Li2PdH4 (I4/mmm), (001) in-plane biaxial strain of +3% / DFT (PBEsol) / mean atomic volume: 10 Å³/atom
β-Mo2N, (001) in-plane biaxial strain of +2.4% / DFT (PBEsol) / mean atomic volume: 12 Å³/atom; vs observed: unstrained Mo2N (I41/amd): volume = 11.76 Å³/atom (diffraction)